Calculated properties

CaCoFeGe2 [I-4m2] was studied in PET-OMat-S (machine-learned potential), where its formation energy per atom equals -0.39 eV per atom.
Fe₃Zn [R-3m, rhombohedral] was studied in r2SCAN (remark: doubtful: it includes the strain energy of another functional's geometry), where its formation energy per atom equals 0.24 eV per atom.
Al₄BN₄P [R3m, rhombohedral] was studied in PBEsol, where its formation energy per atom equals -0.83 eV per atom.
Ba₄Al₆O₁₂S [I-43m, cubic] was studied in PBEsol, where its formation energy per atom equals -3.00 eV per atom.
PtNi3Ge2 [P4mm] was studied in r2SCAN, where its formation energy per atom equals -0.32 eV per atom.
Within r2SCAN, Mg₃In₂O₆ [R3m, rhombohedral] is found to have a formation energy per atom of -2.33 eV per atom.
MgNi₂ [Pnma, orthorhombic] was studied in r2SCAN+rVV10, where its formation energy per atom equals 0.01 eV per atom. When MgNi2 (P63/mmc) is measured, the formation enthalpy is -13.5 kcal/mol, or -0.195 eV/atom (298 K).
Zr₃Co₄Ge₄ [Immm, orthorhombic] was studied in PBEsol, where its formation energy per atom equals -0.72 eV per atom.
LaLuCu₂O₄ [P-3m1, trigonal] was studied in r2SCAN, where its formation energy per atom equals -2.52 eV per atom.
Mg₂CdH₆ [Fm-3m, cubic] was studied in PET-OMat-S (machine-learned potential), where its formation energy per atom equals 0.37 eV per atom.
Ti₃Mo₃C₄ [P3m1, trigonal] was studied in PBEsol, where its formation energy per atom equals -0.32 eV per atom.
B5AlN4As2 [R3] was studied in SCAN (remark: doubtful: it includes the strain energy of another functional's geometry), where its formation energy per atom equals -0.49 eV per atom.
Mg₂AgAlS₄ [Ama2, orthorhombic] was studied in HSE06, where its formation energy per atom equals -1.19 eV per atom.
Within PET-OMAD-S (machine-learned potential), Ta₅Ge₂C₃ [R-3m, rhombohedral] is found to have a formation energy per atom of -0.59 eV per atom.
Pd₃TeS₃Se₂ [P3m1, trigonal] was studied in HSE06+D3(BJ) (remark: doubtful: it includes the strain energy of another functional's geometry), where its formation energy per atom equals -0.31 eV per atom.
Within LDA, C₇H₆N₄Te [P-1, triclinic] (remark: doubtful: it includes the strain energy of another functional's geometry) is found to have a formation energy per atom of 0.07 eV per atom.
Na2ThAs2 [P-3m1] was studied in PBEsol, where its formation energy per atom equals -0.81 eV per atom.
MoB₄ [Immm, orthorhombic] was studied in optB88-vdW, where its formation energy per atom equals -0.15 eV per atom.
Within PBEsol+D3(BJ), α-tetrathiafulvalene (C₆H₄S₄) [P2₁/c, monoclinic] (remark: doubtful: it includes the strain energy of another functional's geometry) is found to have a formation energy per atom of 0.16 eV per atom. Experiment gives it a formation enthalpy of 290.8 kJ/mol, or 0.2153 eV/atom (from the enthalpy of combustion).
Within MACE-MPA-0 (machine-learned potential), CoNi₃PtGe [P3m1, trigonal] is found to have a formation energy per atom of -0.09 eV per atom.
Within r2SCAN, TiZnBi [I4/mmm, tetragonal] is found to have a formation energy per atom of -0.21 eV per atom.
Within PET-OMat-S (machine-learned potential), Sn₆In₆P₂N [C2/m, monoclinic] is found to have a formation energy per atom of 0.10 eV per atom.
Within SevenNet-l3i5 (machine-learned potential), Hf8SiC3 [R-3m] is found to have a formation energy per atom of -0.58 eV per atom.
Zn₂Cd₂S₂SeTe [Aem2, orthorhombic] was studied in PBEsol+D3(BJ), where its formation energy per atom equals -0.55 eV per atom.